Cs₂MoNaF₆ (space group Fm3̄m, No. 225) by PET-OMat-S (machine-learned potential) → frequency of the lowest Γ-point optical mode (negative values denote imaginary frequencies) 67.02 cm-1
W₂Mo₂S₃Se₅ (space group P3m1, No. 156), (0001) plane strained biaxially by -3% by GLLB-SC → electron effective mass 0.48 m0
CaZrMoO₆ (space group P312, No. 149) by MACE-MPA-0 (machine-learned potential) (remark: without LO-TO splitting) → ω_max(Γ) 703 cm-1
HfNbN2 (space group P4/mmm) by PBE → DOS within ~0.2 eV of E_F 0.437 states/eV per atom, average electron speed at the Fermi level 8.245 10⁵ m/s
1T-HfSe2 (space group P-3m1) by HSE03 → theoretical E_g^dir 1.935 eV [expt.: smallest direct gap 2.02 eV (1T, reflectivity)]
In₂GeSnO₇ (space group Cm, No. 8) by PBE → average Sn-site bond length (4 nearest neighbors) 1.990 angstrom
Ti₃GeO₈ (space group Cm, No. 8), (100) plane strained biaxially by +1.5% by PBEsol → average volume per atom 11 Å3/atom
Ni₆Ge₂P (space group P6̄2m, No. 189), at 2 GPa by PBEsol → lattice parameter a 6.084 angstrom, c-axis length 3.157 angstrom, crystallographic density D_x 8.669 g cm⁻³, mean nearest-neighbor separation 2.273 angstrom, minimum first-shell distance around Ni 2.201 angstrom, largest Ni–ligand distance in the first coordination shell 2.716 angstrom
Hf₈C₃N₃ (space group Cm, No. 8), Cm ordered phase, 50% dissimilar pairs by MS2 (remark: doubtful: it includes the strain energy of another functional's geometry) → E_f -1.2 eV per atom
fluorite strontium dichloride (space group Fm3̄m, No. 225), lattice fixed to that of BaCl₂ by GW (G0W0@LDA) → theoretical VBM–CBM gap 7.3 eV [expt.: unstrained SrCl2 (Fm-3m): band gap 7.5 eV (Cl K and L2)]
MgSc₂V₂Cd (space group Cmmm, No. 65), (001) plane strained biaxially by +1.6% by MACE-MPA-0 (machine-learned potential) → E_strained − E_unstrained 2.397 meV per atom, mean in-plane stress σ_∥ (positive = tensile) 1.174 GPa
TiReGe (space group P6̄2m, No. 189), uniaxial strain ε = +2% along [112̄0] by r2SCAN → lattice parameter a 6.901 angstrom, c-axis length 3.256 angstrom, crystallographic density D_x 11.23 g cm⁻³, mean nearest-neighbor separation 2.555 angstrom, minimum first-shell distance around Re 2.463 angstrom, largest Re–ligand distance in the first coordination shell 2.596 angstrom